Computed values

Cd3PbSe4 in Pmmm by PET-OMat-S (machine-learned potential) => formation energy -0.48 eV per atom
V4LiCuC2 in P-6m2, no. 187 by DFT (r2SCAN) => volume 12.1 Å³ per atom
HfTa2Pt2S10 in C2/m, +0.75% biaxial strain in the (100) plane by TM => density of states within about 0.4 eV of the Fermi level 0.306 states/eV per atom
quaternary Heusler MnCoNiSn in F-43m, no. 216, +0.5% equibiaxial strain in (001) by hybrid DFT (HSE06) (remark: without LO-TO splitting) => highest zone-center phonon frequency 229 cm⁻¹
CrNi4 in I4/m, no. 87 by DFT (PBEsol) => formation energy -0.03 eV per atom
AgScO2 in P63/mmc by DFT (r2SCAN) => mean lattice thermal conductivity at 300 K 25.60 W/(m K), lattice thermal conductivity across the c axis at 300 K 21.34 W/(m K), lattice thermal conductivity along the c axis at 300 K 34.13 W/(m K), mean lattice thermal conductivity at 300 K with a single isotope of each element 25.73 W/(m K)
PdNb2S4Se2 in C2/m by rVV10 => volume 20.9 Å³ per atom
Sr2PtCu in R3m, no. 160 by DFT (PBEsol) => volume 30.9 Å³ per atom
BeCu2BrCl3 in Cm, no. 8 by DFT (PBEsol) => mean electron effective mass 0.33 electron masses
NbRh5 in Cmmm, no. 65, (001) in-plane biaxial strain of +2.4%, no out-of-plane cell relaxation by DFT (r2SCAN) => lowest optical phonon at the zone centre (negative if imaginary) 123.2 cm⁻¹
L12 VPt3 by hybrid DFT (HSE06) (remark: without LO-TO splitting) => highest zone-center phonon frequency 201 cm⁻¹
Cd2GeSn3Se6 in C2/m, no. 12 by PET-OMAD-S (machine-learned potential) (remark: doubtful: the cell and its end members may not have kept one structure) => energy of mixing from CdSnSe2 and GeSnSe2 in the P4/mmm structure 0.900 meV/atom
CaBiAsO6 in P312 by RS-DDH => theoretical smallest direct gap 4.164 eV
Sc2SbSe in P4/mmm, no. 123 by DFT (PBEsol) => bulk modulus 79 GPa
CdPt2Si2 in C2/m by DFT (PBEsol) => volume 16.7 Å³ per atom
PtTa2S3Se3 in P3m1, no. 156 by DFT (LDA) => volume 19.4 Å³ per atom
SbGa3NAs3 in Pm by DFT (PBEsol) => bulk modulus 61 GPa
ordered Ga0.5In0.5Se in R3m, no. 160 by DFT (r2SCAN) => density of states within about 0.2 eV of the Fermi level 0.055 states/eV per atom
Sc2NO in C2/m, no. 12 by DFT (r2SCAN) => density of states within about 0.4 eV of the Fermi level 0.274 states/eV per atom
CaPdH6 in R-3m, no. 166 by PBEsol+SOC => volume 8.8 Å³ per atom
SrLaNaSSe2 in Cmcm, no. 63, in the SrLaAgSSe2 lattice by DFT (r2SCAN) => lowest optical phonon at the zone centre (negative if imaginary) 37.82 cm⁻¹
Zr2CuPdAl2 in C2/m by DFT (r2SCAN) (remark: doubtful: two programs disagree under PBEsol) => net magnetic moment 0.34 μB per atom
GaAs in P42/mnm, no. 136 by hybrid DFT (HSE06) => volume 24.2 Å³ per atom [experimental value: GaAs (F-43m): volume = 22.59 Å³/atom (diffraction)]
Sc3NiAl5 in P-62m, no. 189 by hybrid DFT (HSE06) => formation energy -0.63 eV per atom